r2SCAN predicts that LaCd11 (space group I41/amd, tetragonal) has a total magnetic moment per atom of 0.0 μ_B/atom.

the study of doping limits (r2SCAN+rVV10, against HSE06's band edges) gives SrZnPF (space group P4/nmm, tetragonal) a depth of the n-type pinning level below the bottom of the conduction band of 0.18 eV.

r2SCAN+rVV10 predicts that BaSi7P10 (space group P1) has a formation enthalpy of -0.4 eV atom⁻¹.

In the lab, Ni20Sn3B6 (Fm-3m) shows a volume of 10.26 Å³/atom (diffraction). r2SCAN predicts that Ni20Sn3B6 (space group Fm-3m) has an average volume per atom of 10 A^3/atom.

an optimally tuned hybrid with spin-orbit coupling gives Ge2TeI2 (space group R-3m, rhombohedral) a theoretical band gap E_g of 1.3 eV.

r2SCAN predicts that Mn3Ga4 (space group C2/m) has a formation enthalpy of -0.1 eV atom⁻¹.

r2SCAN predicts that AlCr4Te4 (space group I4/m, tetragonal) has an average volume per atom of 23 A^3/atom.

r2SCAN+rVV10 predicts that PbSn(PO4)2 (space group P21/c) has a bulk modulus B of 70 GPa.

r2SCAN gives LaMgCu (space group P-62m, hexagonal) a volumetric mass density of 5.25 g cm⁻³, a decomposition energy ΔE_d (compound minus competing phases) of 9 meV/atom, a cohesive energy of 3.34 eV atom⁻¹ and a density of states at the Fermi energy of 0.90 per eV per atom.

r2SCAN+U gives Bi2NiO6 (space group P312, trigonal) a bulk modulus B of 141 GPa.

r2SCAN predicts that Ba12Zn12ZrTiS28(110) (space group I4/m, tetragonal) has a surface formation energy of 0.6 J/m2.

r2SCAN gives the H(i) defect in MoTc2Si (space group Fm-3m, cubic) an E_b of one added H atom of -1.00 eV, a V(host + one H atom) − V(host) of 3.0 Å3 and a net spin moment change of the simulation cell after inserting one hydrogen atom of 0.00 μB.